First-principles data

compound, symmetry, system, method, remark, result, observed
Ga2Al2AsSb3, R3m, -, PET-OMat-S (machine-learned potential), -, volume 28.4 Å³ per atom, -
rock-salt CsF, Fm-3m, -, PBEsol, -, computed smallest direct gap 5.632 eV, -
Ga5AlAs6, R3, -, GFN1-xTB (tight binding), -, lowest optical phonon at the zone centre (negative if imaginary) 45.89 cm⁻¹, -
MoRu, P-6m2, "-3.6% biaxial strain in (0001), no Poisson relaxation", rev-vdW-DF2, -, computed band gap 0.00 eV, "unstrained Mo0.5Ru0.5 (alloy): band gap = 0 eV (a metal, no gap)"
Y3BiO4Se2, Amm2, +1% biaxial strain in the (010) plane, r2SCAN+rVV10, -, mean electron effective mass 0.93 electron masses, -
SnSi3O8, C2/m, "-3% strain along the [010] axis, no transverse cell relaxation", PBEsol, -, computed smallest direct gap 3.841 eV, -
w-BAs, -, -, PET-OMat-S+D3(BJ) (machine-learned potential), -, lowest optical phonon at the zone centre (negative if imaginary) 122.4 cm⁻¹, -
RuIr, P-6m2, "-3.6% biaxial strain in the (0001) plane, other dimensions held", CHGNet 0.3.0 (machine-learned potential), without LO-TO splitting, highest zone-center phonon frequency 204 cm⁻¹, -
carobbiite (KF), -, "+2% strain along the [001] axis, no transverse cell relaxation", PBEsol, -, "energy relative to the unstrained cell 1.049 meV/atom; uniaxial stress, positive in tension 1.240 GPa", -
Fe3Co4Pd5, Pmmm, in the Fe3Co4Ni5 lattice, PBE, -, net magnetic moment 1.37 μB per atom, -
CdHgTe2, P3m1, -1.2% uniaxial strain along [1-100], PET-OMAD-S (machine-learned potential), -, "energy relative to the unstrained cell 0.483 meV/atom; uniaxial stress, positive in tension -0.382 GPa", -
zinc-blende InP, -, -, PBE0, -, computed smallest direct gap 2.003 eV, band gap = 1.3 eV (sphalerite)
akimotoite (MgSiO3), -, uniaxial strain ε = -2% along [0001], PBEsol, -, "energy relative to the unstrained cell 3.664 meV/atom; uniaxial stress, positive in tension -6.722 GPa", -
WMo3O8, R-3, -, PBEsol, -, density 8.060 g/cm³; mean distance to the nearest neighbour 2.008 Å; lattice constant a 7.009 Å; lattice constant c 8.711 Å; mean distance from the Mo site to its 6 nearest neighbours 2.049 Å, -
SnGe3Si2N8, Pm, +1.5% uniaxial strain along [100], PBE, -, "hole mass (harmonic mean over directions) 1.806 m_e; energy relative to the unstrained cell 1.173 meV/atom; uniaxial stress, positive in tension 2.264 GPa", -
CdZn4S5, R3m, -1.2% (10-10) biaxial strain, PBEsol, -, "hole mass (harmonic mean over directions) 0.510 m_e; energy relative to the unstrained cell 2.532 meV/atom; mean in-plane stress, positive in tension -1.531 GPa", -
Sn2Ge2SSe3, -, "sheet, biaxially strained in plane by -0.5%", rev-vdW-DF2, -, mean distance to the nearest neighbour 2.591 Å; height between the outermost atoms 8.365 Å; shortest distance from Ge to its first shell of neighbours 2.418 Å; longest distance from Ge to its first shell of neighbours 2.650 Å, -
HfTiSi4, Amm2, -, PBE, -, formation energy -0.57 eV per atom, -
Pb2STe, Pmm2, "+3% biaxial strain in the (100) plane, other dimensions held", PBE, -, hole mass (harmonic mean over directions) 0.169 m_e, -
kappa-Fe3AlC, Pm-3m, -, SevenNet-l3i5 (machine-learned potential), -, lowest optical phonon at the zone centre (negative if imaginary) 116.2 cm⁻¹, -
YAlSi2O7, C2/m, -, PBE, without LO-TO splitting, highest zone-center phonon frequency 999 cm⁻¹, -
Ge2SbGaTe5, P3m1, +1.5% (0001) biaxial strain, PBEsol, doubtful, density of states within about 0.2 eV of the Fermi level 0.248 states/eV per atom, -
spinel CdAl2O4, Fd-3m, "+1.6% uniaxial strain along [001], other dimensions held", PBEsol, -, static dielectric constant 9.8, -
RhCo, R-3m, "+3.6% biaxial strain in the (11-20) plane, other dimensions held", PBE, -, mean distance to the nearest neighbour 2.648 Å; shortest distance from Rh to its first shell of neighbours 2.648 Å; longest distance from Rh to its first shell of neighbours 2.720 Å, -
In2TeSe, R3m, -, vdW-DF-C09, -, volume 32.8 Å³ per atom, -
Li3NO4, Pnma, -, PBE+D3(BJ), -, mean electron effective mass 1.83 electron masses, -
HfSeTe, -, "sheet, biaxially strained in plane by +1.2%", LDA, -, computed band gap 0.00 eV, -
TiNbO4, P-421m, -, PBEsol, -, net magnetic moment 0.00 μB per atom, -
Au2VCS, P-6m2, -, SevenNet-0 (machine-learned potential), doubtful: it relaxed to a cell whose proportions differ from the given one's by over 8%; without LO-TO splitting, highest zone-center phonon frequency 503 cm⁻¹, -
AuGaO2, P3m1, -, PBE, -, density 8.906 g/cm³; mean distance to the nearest neighbour 1.979 Å; lattice constant a 3.147 Å; lattice constant c 6.492 Å; mean distance from the Au site to its 4 nearest neighbours 2.398 Å, -
HfWC2, P3m1, -, WC, -, density of states within about 0.4 eV of the Fermi level 0.340 states/eV per atom, -
hexagonal GaN, -, P = 5 GPa, GFN1-xTB (tight binding), without LO-TO splitting, highest zone-center phonon frequency 494 cm⁻¹, "GaN (P63mc) at ambient pressure: highest zone-centre phonon = 692 cm⁻¹ (300 K, inelastic x-ray scattering)"